Formula, Symmetry, Case, Theory, Remark, Calculated band gap [eV], experiment
(100) Ca₂CuO₂Cl₂ surface, "I4/mmm, no. 139", 9.5 Å thick layer, AM05, -, 0.00, "bulk Ca2CuO2Cl2 (I4/mmm): band gap 2.0 eV (single crystal, 77 K, scanning tunnelling spectroscopy)"
(110) RuFe₂Pd surface, "P4/mmm, no. 123", 8.4 Å thick layer, DFT (PBEsol), not the ground state, 0.00, -